Computed values

## Ga7P7H3Cl3 [No. 31]
r²SCAN+rVV10 results
atomic volume: 19.7 A^3/atom

## A15 Ta3Au [No. 223]
r²SCAN results
atomic volume: 17.7 A^3/atom
experimental value: volume 17.78 Å³/atom (diffraction)

## NaDyPd6O8 [No. 200]
r²SCAN results
atomic volume: 11.9 A^3/atom

## Ga3Si4S3 [No. 164]
r²SCAN+rVV10 results
atomic volume: 21.2 A^3/atom

## Cu2Si3O7 [No. 36]
r²SCAN+U+rVV10 results
atomic volume: 14.8 A^3/atom

## In3Zr6N4 [No. 194]
r²SCAN results
atomic volume: 16.3 A^3/atom

## Zr3PS4 [No. 166]
r²SCAN results
atomic volume: 22.6 A^3/atom

## Ba4Mn4VO3(PO4)(P2O7)3 [No. 1]
r²SCAN+U results
atomic volume: 13.4 A^3/atom